Within HSE06, orthorhombic Sr2CeO4 (Pbam) is found to have a highest zone-centre vibrational wavenumber from HSE06, excluding the LO shift of 587 cm^-1, a band strength A of the most intense infrared absorption with the HSE06 hybrid functional of 1947 km/mol per formula unit, a total IR intensity per unit volume (HSE06) of 48.09 km/mol per Å³, a relative contribution of the most intense peak to the total infrared intensity at the HSE06 level of 36 % and a frequency ω of the mode with the highest IR intensity at the HSE06 level of 253 cm^-1.
Within r2SCAN, NaHg8 (P6/mmm) is found to have an E_f of -0.08 eV atom⁻¹.
Within HSE06, rhombohedral CdBeTeSe (R3m) is found to have a calculated band gap of 2.22 eV.
Within HSE06, monoclinic ordered Sr0.75Ca0.25B2O4 (P2) is found to have a calculated smallest valence-to-conduction band separation at the same k-point of 7.02 eV.
tetragonal YZr2N3 (I4/mmm) was studied in r2SCAN, where its spread of the SC gap Δ(k) over the FS (r2SCAN, incl. any SOC correction) equals 38 %, its London penetration depth λL in the clean limit equals 41 nm, its intrinsic coherence length ξ0 (r²SCAN, SOC-corrected where applicable) equals 85 nm, its λep⟨(ħω)²⟩ in r²SCAN, including any correction for spin–orbit coupling equals 961 meV² and its logarithmic average phonon frequency ω_log in r2SCAN, including any spin-orbit correction equals 29.0 meV.
Within r2SCAN+rVV10, orthorhombic K2NaSbSeS3 (Pnma) is found to have a frequency of the softest optical mode at the Brillouin-zone center of 13 cm^-1, a maximum phonon frequency ω_max at Γ (with NAC) of 398 cm^-1 and an average frequency of the IR-active modes of 94 cm^-1.
Within Boltzmann equation in r2SCAN+rVV10, TlSe-type TlInTe2 (temperature: 300) is found to have a r²SCAN+rVV10 κl,avg at T = 300 K of 0.54 W m⁻¹ K⁻¹, a lattice contribution to the thermal conductivity along the least conducting axis at 300 K, calculated by solving the BTE with the r²SCAN functional of 0.31 W m⁻¹ K⁻¹, a κph anisotropy ratio (max/min, 300 K, r2SCAN-BTE) of 3.25, an average phonon linewidth-to-frequency ratio at 300 K from the Boltzmann transport equation with r2SCAN of 5.87 % and a ratio of coherence conductivity κc to total lattice thermal conductivity κL at 300 K (BTE with the r2SCAN functional) of 11.30 %. As measured, TlInTe2 (I4/mcm) has a thermal conductivity of 0.5 W/(m K) (295 K).
Within r2SCAN, monoclinic Rb3Ag (P2_1/m) is found to have an E_f of 0.04 eV atom⁻¹.
Zr3Ti2AlSi2N (Cmcm) was studied in r2SCAN (remark: the magnetic order is undecided), where its net magnetization equals 0.11 μB per atom.
Within HSEsol, orthorhombic Be2VN3 (Cmc2_1) is found to have an E_f of -1.07 eV atom⁻¹.
cubic V3O4 (I4_132) was studied in r2SCAN, where its modulus of elasticity in shear equals 83 GPa and its E-modulus equals 214 GPa.
Within r2SCAN+rVV10, Pt2HfS6 (P-31m) is found to have a mass density of 6.69 g/cm3, a ΔE vs. competing phases of 84 meV per atom and a cohesive energy of the solid of 4.97 eV atom⁻¹.